First-principles data

tetragonal In2Se5 (#87)
functional: PBEsol
theoretical bandgap: 1.16 eV

brownmillerite-type dicalcium aluminate
functional: r²SCAN+D4
theoretical bandgap: 4.38 eV

rhombohedral Hf2InN (#160)
functional: r²SCAN+rVV10
theoretical bandgap: 0.00 eV

rhombohedral NaIrF6 (#148), +3% uniaxial strain along [1-100], other dimensions held
functional: HSE06
theoretical bandgap: 1.84 eV

hexagonal CsBeSb (#187)
functional: LDA (VWN)
remark: doubtful: the result may owe much to the strain of another method's geometry
theoretical bandgap: 0.52 eV

triclinic ordered Cd0.5Zn0.5SiSb0.5P1.5 (#1)
functional: HSE06
theoretical bandgap: 1.59 eV

monoclinic ordered Sn0.25Ge0.75S (#6), -1.2% biaxial strain in the (001) plane
functional: HSE06
theoretical bandgap: 1.33 eV
experiment: Sn0.25Ge0.75S (Pnma): band gap 1.4 eV (nanostructure, diffuse reflectance)

tetragonal ordered Ti0.8Zr0.2 (#87)
functional: HISS
theoretical bandgap: 0.00 eV

Be2HgZnSe4 (Cm)
functional: EV93
theoretical bandgap: 1.64 eV

tetragonal Rb2MoI4Br2 (#139)
functional: r²SCAN+rVV10
theoretical bandgap: 0.00 eV

rhombohedral GaAlNAs (#160)
functional: rev-vdW-DF2
theoretical bandgap: 0.00 eV

monoclinic ordered Ga0.5In0.5As0.5P0.25Sb0.25 (#3)
functional: HSE06
theoretical bandgap: 0.40 eV

monoclinic RbSbO2 (#15), on the lattice of CsSbO2
functional: TPSS
theoretical bandgap: 2.47 eV

triclinic AlPS3Se (#1)
functional: HSE06
theoretical bandgap: 3.03 eV

zinc-blende CdTe (F-43m), at 2 GPa
functional: HSE06
theoretical bandgap: 1.68 eV
experiment: CdTe (F-43m) at ambient pressure: band gap 1.45 eV (bulk)

Ag2CdSnBr6 (R3), on the lattice of Na2CdSnBr6
functional: HSE06
theoretical bandgap: 3.03 eV

rhombohedral ordered Mg0.2Cd0.4Hg0.4Te (#160), +2% biaxial strain in the (0001) plane, other dimensions held
functional: HSE06
theoretical bandgap: 0.71 eV

orthorhombic Rb2SnBrI3 (#71)
functional: r2SCAN
theoretical bandgap: 1.06 eV

orthorhombic In2AlAs3 (#20), on the lattice of In2AlP3
functional: HSE06
theoretical bandgap: 1.84 eV

orthorhombic Sr2CdSb2 (#36), +1% uniaxial strain along [001]
functional: revM11
theoretical bandgap: 5.10 eV

BaSrMgMoO6 (F-43m), at 5 GPa
functional: HSE06
theoretical bandgap: 3.48 eV

rhombohedral Mg2Cu3Ge (#166)
functional: r²SCAN+SOC
theoretical bandgap: 0.00 eV

cubic HfAuAl (#216)
functional: HSE06
theoretical bandgap: 1.04 eV

Co2RuSi2 (I4/mmm), +2% biaxial strain in the (001) plane, other dimensions held
functional: PBEsol
theoretical bandgap: 0.00 eV